Calculated properties

Q: What does r2SCAN give for W₂Ta (space group Cmcm)?
A: The Drude plasma energy ħΩ_p is 6.50 eV, the root-mean-square Fermi velocity is 8.21 ×10⁵ m/s, the bulk resistivity × electron mean free path is 10.0 ×10⁻¹⁶ Ω m², the lowest plasma frequency ωp is 5.48 eV, the Drude plasma energy (maximum over directions) is 7.10 eV and the ρ0λ along the best axis is 8.63 ×10⁻¹⁶ Ω m².

Task: estimate the r2SCAN result for EuRhAl4Si2 (space group P4/mmm).
Answer: V/N 18 Å³/atom
Measurements on it find a volume of 18.07 Å³/atom (295 K, diffraction).

Q: What does r2SCAN give for Ni₈Si₂P (space group Immm)?
A: The partial DOS of Ni 3d states at EF per eV and Ni atom is 0.50, the partial DOS of Si 3p states at EF per eV and Si atom is 0.17 and the partial DOS of P 3p states at EF per eV and P atom is 0.38.

Q: What does r2SCAN give for Al₈Au₅Y₂Si₂ (space group Cmmm)?
A: The density of states at the Fermi level with spin-orbit coupling is 0.32 per eV per atom.

Task: estimate the r2SCAN result for CuAsO4 (space group C2/c).
Answer: b-axis hole mass mh,b 3.0 m₀, hole effective mass at 19° from the a axis 3.4 m₀ and hole effective mass mh* at 19° from the (001) normal 11 m₀

Q: What does r2SCAN+rVV10 give for IrRb₂BrCl₅ (space group I4mm)?
A: The Ir local moment is 0.51 μB and the Br local moment is 0.06 μB.

Task: estimate the r2SCAN+rVV10 result for Sr₂SnO₈H₈ (space group P2₁/c).
Answer: EFG Vzz (Sr) 6.17 ×10²¹ V/m², electric field gradient asymmetry η at the strontium nucleus 0.19, magnitude of CQ(Sr) 45.5 MHz, highest ν_NQR(Sr) 7.56 MHz, EFG Vzz (Sn) 6.22 ×10²¹ V/m² and electric field gradient asymmetry η at the tin nucleus 0.42

Task: estimate the r2SCAN result for Mg3AuIn (space group C2/m).
Answer: hyperbolic bandwidth 0.00 eV and mean interband ε″ (800–2500 nm) 39